DFT results

Au3Ga4GeSr2 (P-4m2) | DFT-r2SCAN | hyperbolic bandwidth 0.00 eV | mean interband ε″ (800–2500 nm) 46
nickel disulfide (P21/c) | DFT-HSE06 | theoretical Eg (direct) 1.76 eV | theoretical energy gap including spin-orbit interaction 1.39 eV | theoretical min. direct gap (incl. SOC) 1.76 eV; vs expt.: NiS2 (cubic pyrite, Pa-3): band gap 0.3 eV (300 K, optical studies)
C2LaRh (Amm2) | DFT-r2SCAN | average atomic basin volume of lanthanum from Bader analysis 19.6 Å^3 | average atomic basin volume of rhodium from Bader analysis 18.4 Å^3 | average atomic basin volume of carbon from Bader analysis 11.1 Å^3
Mg5ZrAg4 (P4/mmm) | DFT-r2SCAN | Mg–Ag nearest-neighbor distance 2.85 Å | Mg–Zr nearest-neighbor distance 3.20 Å
Ca4Pd4Si3 (C2/c) | DFT-r2SCAN | Fermi-level density of states 0.35 per eV per atom
LaZn2Sb2 (Cmcm) | DFT-r2SCAN | PDOS(EF) of lanthanum 5d orbitals per eV per atom of La 0.35 | PDOS(EF) of lanthanum 4f orbitals per eV per atom of La 0.11 | PDOS(EF) of zinc 3d orbitals per eV per atom of Zn 0.009 | PDOS(EF) of antimony 5s orbitals per eV per atom of Sb 0.024 | PDOS(EF) of antimony 5p orbitals per eV per atom of Sb 0.27
AlAuS2 (Cmme) | r²SCAN+rVV10 | atomic volume 22.6 Å^3/atom
LaScFe2Ge2C (Cm) | DFT-r2SCAN | Vzz(La) 3.05 ×10²¹ V/m² | quadrupole asymmetry parameter for lanthanum 0.50 | magnitude of the La quadrupole coupling constant 15.2 MHz | highest nuclear quadrupole resonance frequency of lanthanum 3.17 MHz | Vzz(Sc) -1.93 ×10²¹ V/m² | quadrupole asymmetry parameter for scandium 0.26
NiPSb (P21/c) | DFT-r2SCAN | mean interband ε″ (800–2500 nm) 23
Au2BaGeSe2Te2 (C2) | r²SCAN+rVV10 | E_hull 83 meV per atom | cohesive energy of the solid 3.70 eV/atom | crystallographic density Dx 6.99 g/cm³ | E_form (SOC) -0.645 eV/atom
Ga2In2Mg5Pd (P4/mbm) | DFT-r2SCAN | Vzz(Pd) -7.28 ×10²¹ V/m² | quadrupole asymmetry parameter for palladium 0.00 | magnitude of the Pd quadrupole coupling constant 116 MHz | highest nuclear quadrupole resonance frequency of palladium 34.9 MHz | Vzz(In) -6.59 ×10²¹ V/m² | quadrupole asymmetry parameter for indium 0.37
Ba3SnP3 (P21/c) | r²SCAN+rVV10 | K/G 1.85 | longitudinal acoustic velocity 3.92 km/s | shear-wave speed cs 2.20 km/s | Debye-averaged speed of sound 2.45 km/s | TD 231 K | minimum lattice thermal conductivity 0.46 W/(m K)